Calculated properties

Calculations on RuMnLaP2 [C2, No. 5] with GGA-PBEsol yield a mean atomic volume of 16.2 A^3/atom.
With AM05, we obtain for Pt7V6 [R-3m, No. 166] a magnetic moment per atom of 0.26 μB per atom.
With WC, we obtain for ordered Hf0.5Zr0.5O2 [Cmmm, No. 65] an E_form of -3.50 eV atom⁻¹.
Calculations on MoNb3N4 [P-6m2, No. 187] with rev-vdW-DF2 yield a mean atomic volume of 10.5 A^3/atom.
With r²SCAN, we obtain for Fe3NiO6 [Cmmm, No. 65] (ε_[001] = -4.5%, uniaxial) a mean atomic volume of 10.0 A^3/atom.
Calculations on AlB2N2As [P3m1, No. 156] with r²SCAN yield a median optical transition energy of 7.702 eV.
Calculations on PdSr2RaO5 [Immm, No. 71] (ε_[010] = +0.8%, uniaxial) with r²SCAN yield a near-Fermi-level density of states (DOS, window half-width ≈ 0.2 eV) of 0.222 states/eV per atom, a strain-induced change in total energy of 0.489 meV atom⁻¹ and a uniaxial stress σ (positive in tension) of 1.380 GPa.
Calculations on ZnIr4Ca2Si3 [P-4m2, No. 115] with r²SCAN yield a C33 of 231.3 GPa, a C44 of 50.87 GPa, a polycrystalline Poisson's ratio ν (Hill average) of 0.338, an isotropic aggregate VP of 4.947 km s⁻¹, a transverse sound velocity vt of the polycrystalline aggregate of 2.446 km s⁻¹ and a Debye temperature derived from elastic moduli of 318.7 K.
Calculations on Cd4Mn6TeS3Se6 [Pm] (spins alternating (010) planes) with r²SCAN yield a largest local spin magnetic moment μ_spin of 4.368 μB and a ΔE vs. FM start of -92.99 meV per Mn atom.
Calculations on AlHf7C2N2 [Pmm2, No. 25] ((001) plane strained biaxially by +3%) with HSE yield a calculated Eg of 0.00 eV.
With GGA-PBEsol, we obtain for In3AuSr [I4mm, No. 107] a near-Fermi-level density of states (DOS, window half-width ≈ 0.2 eV) of 0.391 states/eV per atom.
With GGA-PBEsol, we obtain for gamma-Nb4N3 [I4/mmm] (+1.5% uniaxial strain along [110], other dimensions held) a near-Fermi-level density of states (DOS, window half-width ≈ 0.2 eV) of 0.416 states/eV per atom, a strain-induced change in total energy of 3.844 meV atom⁻¹ and a uniaxial stress σ (positive in tension) of 7.281 GPa.
With HSE, we obtain for BaKSb [P-62m, No. 189] an E_form of -0.88 eV atom⁻¹.
With WC, we obtain for Pd2BaSb2 [I4/mmm, No. 139] (ε_[100] = +3.6%, uniaxial) a near-Fermi-level density of states (DOS, window half-width ≈ 0.2 eV) of 0.431 states/eV per atom.
With mBEEF, we obtain for Sc3Te2Se2 [C2/m, No. 12] a mean atomic volume of 25.9 A^3/atom.
Calculations on Eu2PtCuAl4 [Amm2] with SevenNet-l3i5 (machine-learned potential) yield a mean atomic volume of 20.7 A^3/atom.
Calculations on Mn2Ni3Ge [P63/mmc] with GGA-PBEsol yield a mean atomic volume of 12.1 A^3/atom.
Calculations on BaFeSbO6 [P312] (on the lattice of BaRuSbO6) with HSE yield a magnetic moment per atom of 0.33 μB per atom.
With r²SCAN, we obtain for Mn3As [Pm-3n] a magnetic moment per atom of 2.73 μB per atom.
With HSE12s, we obtain for InNiLa2Mg [P4/mmm, No. 123] ([110]–[001] shear strain: +4.5%) a calculated Eg of 0.00 eV.
With r²SCAN, we obtain for orthorhombic perovskite cadmium titanium oxide [Pnma, No. 62] a mass per unit volume of 6.255 g/cc, an avg. NN distance rNN of 2.028 angstrom, a unit cell dimension a of 5.438 angstrom, a b-axis lattice constant of 7.641 angstrom, a cell length c of 5.322 angstrom and an average distance from the Ti site to its 6 nearest neighbors of 1.971 angstrom. When it is measured, the density is 6.5 g/cm³ (orthorhombic, 298 K) and a = 5.422, b = 7.619, c = 5.307 Å (300 K, high-resolution neutron powder diffraction, on the paper's own axes).
With MACE-MPA-0 (machine-learned potential), we obtain for RuAgCsCl6 [P312, No. 149] a polycrystalline shear modulus in the Voigt-Reuss-Hill approximation of 3.94 GPa, an isotropic Young's modulus in the Voigt–Reuss–Hill (VRH) scheme of 10.66 GPa, a C11 of 19.64 GPa, a C12 of 12.64 GPa, a C13 of 7.53 GPa and a C33 of 15.85 GPa.
With HISS, we obtain for Ag5Au2 [I4/mmm] (-1% biaxial strain in the (100) plane) (remark: doubtful: the k-mesh, or the interpolation on it, may be too coarse) a near-Fermi-level density of states (DOS, window half-width ≈ 0.2 eV) of 0.182 states/eV per atom.
With GGA-PBEsol, we obtain for Co3NiNb2 [R-3m, No. 166] a near-Fermi-level density of states (DOS, window half-width ≈ 0.2 eV) of 1.445 states/eV per atom.
With BEEF-vdW, we obtain for Nb5TaC3Se6 [Cm, No. 8] a calculated Eg of 0.00 eV.
With GGA-PBEsol, we obtain for U2CoPtGa [Pmc21] a magnetic moment per atom of 0.09 μB per atom.
With WC, we obtain for Sn8GePb7 [P-4] (-0.8% biaxial strain in the (110) plane) a near-Fermi-level density of states (DOS, window half-width ≈ 0.4 eV) of 0.194 states/eV per atom.
Calculations on C4H16Cl6N2Pt [Immm] (-0.8% uniaxial strain along [100]) with r2SCAN+D3(BJ) yield a unit cell dimension a of 6.897 angstrom, a b-axis lattice constant of 9.946 angstrom, a cell length c of 11.18 angstrom, a mass per unit volume of 2.164 g/cc, an avg. NN distance rNN of 1.375 angstrom and a min. Pt–1NN distance of 2.333 angstrom.
With HSE, we obtain for Ge6SSe3Te2 [P3m1, No. 156] ((0001) plane strained biaxially by +2%) (remark: doubtful: the result may have an error that comes from the set-up or the analysis) a longest Ge bond length in the first coordination shell of 3.114 angstrom.
With MS0, we obtain for IrRuLaAsP [C222, No. 21] (remark: doubtful: it includes the strain energy of another functional's geometry) an energy relative to the C2221 ordering of 1.817 meV atom⁻¹.
With HSE, we obtain for PtRh2Mg6 [P-3m1, No. 164] ((0001) plane strained biaxially by +2%) a near-Fermi-level density of states (DOS, window half-width ≈ 0.2 eV) of 0.190 states/eV per atom.
Calculations on In2BiLaO6 [Pmn2_1, No. 31] ((010) plane strained biaxially by -0.5%) with PET-OMAD-S (machine-learned potential) yield a mean atomic volume of 13.9 A^3/atom.